Measurements on Li (bcc, Im-3m) find a Poisson's ratio of 0.36 (polycrystal, derived from measured elastic moduli). PBE gives fcc Li an elastic constant C44 of 11.32 GPa and a Poisson's ratio (Hill average) of 0.322. SevenNet-0+D3(BJ) (machine-learned potential) gives trigonal LaY2LuO6 (space group P3m1) an elastic constant C44 of 70.24 GPa. Measurements on CdTe (F-43m) find a C44 of 19.94 GPa (zincblende, 298 K). LDA gives CdTe an elastic constant C44 of 21.56 GPa. Stillinger-Weber (force field) predicts that Cd5SeTe4 (space group R3m) has an elastic constant C44 of 19.69 GPa. PET-MAD-S 1.6 (machine-learned potential) predicts that hcp Fe (space group P6_3/mmc) has an elastic constant C44 of 135.5 GPa. PBE predicts that trigonal HgMnS2 (space group P3m1) (remark: not the ground state) has an elastic constant C44 of 13.12 GPa and a largest spin moment on one atom of 4.310 μB. PET-MAD-S 1.6 (machine-learned potential) gives trigonal InGa4AlP6 (space group P3m1) an elastic constant C44 of 36.79 GPa. SevenNet-l3i5 (machine-learned potential) gives rhombohedral GaAl5N6 (space group R3) an elastic constant C44 of 103.2 GPa, a Poisson's ratio (Hill average) of 0.257, a Vickers hardness (empirical estimate) of 16.79 GPa, a longitudinal speed of sound in a polycrystal of 9.586 km/s, a transverse speed of sound in a polycrystal of 5.484 km/s and an elastic Debye temperature of 820.6 K. PBE predicts that trigonal Cu2InGaO4 (space group P-3m1) has an elastic constant C44 of 23.21 GPa, a Poisson's ratio (Hill average) of 0.356, a longitudinal speed of sound in a polycrystal of 5.474 km/s, a transverse speed of sound in a polycrystal of 2.587 km/s and an elastic Debye temperature of 368.4 K. PET-OMAD-S (machine-learned potential) gives tetragonal In5AlP6 (space group P-4m2) an elastic constant C44 of 43.00 GPa, a Poisson's ratio (Hill average) of 0.293, a Vickers hardness (empirical estimate) of 4.867 GPa, a longitudinal speed of sound in a polycrystal of 4.978 km/s, a transverse speed of sound in a polycrystal of 2.692 km/s and an elastic Debye temperature of 308.1 K. Measurements on BN (P63/mmc) find a C44 of 7.7 GPa (hexagonal layered, inelastic x-ray scattering) and a Poisson's ratio of 0.1 (hexagonal, ceramic, hot isostatically pressed, porosity up to 2%). GFN1-xTB (tight binding) predicts that h-BN (space group P6_3/mmc) has an elastic constant C44 of 0.71 GPa and a Poisson's ratio (Hill average) of 0.240. SevenNet-l3i5 (machine-learned potential) predicts that tetragonal CoPtAgAl (space group P4mm) has an elastic constant C44 of 58.17 GPa, a Poisson's ratio (Hill average) of 0.409, a longitudinal speed of sound in a polycrystal of 4.671 km/s, a transverse speed of sound in a polycrystal of 1.833 km/s and an elastic Debye temperature of 255.1 K. Stillinger-Weber (force field) predicts that Cd5HgS5Se (space group P31m) has an elastic constant C44 of 33.95 GPa, a Poisson's ratio (Hill average) of 0.248, a longitudinal speed of sound in a polycrystal of 4.470 km/s, a transverse speed of sound in a polycrystal of 2.587 km/s and an elastic Debye temperature of 291.1 K. PET-OMat-S (machine-learned potential) gives rhombohedral Mo3Cr3Ge2 (space group R32) an elastic constant C44 of 110.7 GPa, a Poisson's ratio (Hill average) of 0.307, a longitudinal speed of sound in a polycrystal of 6.502 km/s, a transverse speed of sound in a polycrystal of 3.432 km/s and an elastic Debye temperature of 477.7 K. PET-OMAD-S+D3(BJ) (machine-learned potential) predicts that rhombohedral CaSbSe3 (space group R-3) has an elastic constant C44 of 20.63 GPa and a Poisson's ratio (Hill average) of 0.222. PBE predicts that rhombohedral Al2PN (space group R3m) (remark: doubtful) has an elastic constant C44 of 53.04 GPa, a Poisson's ratio (Hill average) of 0.316, a Vickers hardness (empirical estimate) of 7.033 GPa, a longitudinal speed of sound in a polycrystal of 8.023 km/s, a transverse speed of sound in a polycrystal of 4.163 km/s and an elastic Debye temperature of 559.0 K. SevenNet-l3i5 (machine-learned potential) predicts that hexagonal HfWN2 (space group P-6m2) (remark: doubtful: it relaxed to a cell whose proportions differ from the given one's by over 8%) has an elastic constant C44 of 116.3 GPa, a Poisson's ratio (Hill average) of 0.397, a longitudinal speed of sound in a polycrystal of 5.631 km/s, a transverse speed of sound in a polycrystal of 2.330 km/s and an elastic Debye temperature of 353.1 K. MACE-MPA-0 (machine-learned potential) gives La7Co3 (space group P63mc) an elastic constant C44 of 14.30 GPa, a Poisson's ratio (Hill average) of 0.343, a longitudinal speed of sound in a polycrystal of 3.011 km/s, a transverse speed of sound in a polycrystal of 1.471 km/s and an elastic Debye temperature of 162.3 K. SevenNet-l3i5 (machine-learned potential) gives trigonal InAl2P3 (space group P3m1) an elastic constant C44 of 31.13 GPa. SevenNet-l3i5+D3(BJ) (machine-learned potential) predicts that hexagonal ordered Hg0.5Zn0.5Se (space group P6_3mc) has an elastic constant C44 of 12.77 GPa, a Poisson's ratio (Hill average) of 0.373, a longitudinal speed of sound in a polycrystal of 3.259 km/s, a transverse speed of sound in a polycrystal of 1.464 km/s and an elastic Debye temperature of 165.9 K. PET-OMAD-S (machine-learned potential) predicts that rhombohedral Sn2Pb3Ge5 (space group R3m) has an elastic constant C44 of 14.40 GPa. Experimentally, unstrained VC (cubic, Fm-3m) has a Poisson's ratio of 0.22. PBEsol gives VC (space group Fm-3m) (on the lattice of TaC) an elastic constant C44 of 144.2 GPa, a largest spin moment on one atom of 0.001 μB, a Poisson's ratio (Hill average) of 0.124, a longitudinal speed of sound in a polycrystal of 7.287 km/s, a transverse speed of sound in a polycrystal of 4.772 km/s and an elastic Debye temperature of 701.3 K. PBE gives cubic Ni2AgSn (space group Fm-3m) an elastic constant C44 of 68.03 GPa and a Poisson's ratio (Hill average) of 0.396. PBEsol predicts that tetragonal ordered SnSe0.25Te0.75 (space group P4/mmm) (in the Pb4SeTe3 lattice) has an elastic constant C44 of 15.56 GPa, a Poisson's ratio (Hill average) of 0.209, a longitudinal speed of sound in a polycrystal of 3.351 km/s, a transverse speed of sound in a polycrystal of 2.032 km/s and an elastic Debye temperature of 210.1 K. GFN1-xTB (tight binding) predicts that tetragonal ordered Ga0.8Al0.2P (space group I-4m2) has an elastic constant C44 of 50.12 GPa, a Poisson's ratio (Hill average) of 0.262, a Vickers hardness (empirical estimate) of 5.881 GPa, a longitudinal speed of sound in a polycrystal of 5.928 km/s, a transverse speed of sound in a polycrystal of 3.367 km/s and an elastic Debye temperature of 396.1 K. PET-OMat-S (machine-learned potential) gives hexagonal Cr4AlPbC2 (space group P-6m2) an elastic constant C44 of 25.08 GPa. CHGNet 0.3.0 (machine-learned potential) gives tetragonal SrCaAl2O6 (space group P4/mmm) an elastic constant C44 of 41.29 GPa, a Poisson's ratio (Hill average) of 0.333, a longitudinal speed of sound in a polycrystal of 6.872 km/s, a transverse speed of sound in a polycrystal of 3.436 km/s and an elastic Debye temperature of 517.5 K. rev-vdW-DF2 gives cubic ScPtSb (space group F-43m) (in the ScNiSb lattice) an elastic constant C44 of 79.63 GPa, a Poisson's ratio (Hill average) of 0.352, a longitudinal speed of sound in a polycrystal of 5.355 km/s, a transverse speed of sound in a polycrystal of 2.562 km/s and an elastic Debye temperature of 323.0 K. GFN1-xTB (tight binding) gives Ga4PAs2Sb (space group R3m) an elastic constant C44 of 23.29 GPa, a Poisson's ratio (Hill average) of 0.308, a Vickers hardness (empirical estimate) of 3.901 GPa, a longitudinal speed of sound in a polycrystal of 4.379 km/s, a transverse speed of sound in a polycrystal of 2.305 km/s and an elastic Debye temperature of 263.1 K. In experiments on BP (F-43m), the Poisson's ratio is 0.19 and the Debye temperature is 985 K. In experiments on BP (sphalerite (L.T.), F-43m), the microindentation hardness is 37 GPa. PET-OMat-S (machine-learned potential) predicts that wurtzite BP has an elastic constant C44 of 137.2 GPa, a Poisson's ratio (Hill average) of 0.123, a Vickers hardness (empirical estimate) of 23.88 GPa, a longitudinal speed of sound in a polycrystal of 11.17 km/s, a transverse speed of sound in a polycrystal of 7.325 km/s and an elastic Debye temperature of 1050 K. SevenNet-l3i5 (machine-learned potential) predicts that AlAsO4 (space group P3221) has an elastic constant C44 of 32.08 GPa. PET-MAD-S 1.6 (machine-learned potential) gives TaNb3WC5 (space group R3m) an elastic constant C44 of 190.7 GPa, a Poisson's ratio (Hill average) of 0.286, a longitudinal speed of sound in a polycrystal of 6.498 km/s, a transverse speed of sound in a polycrystal of 3.559 km/s and an elastic Debye temperature of 529.9 K.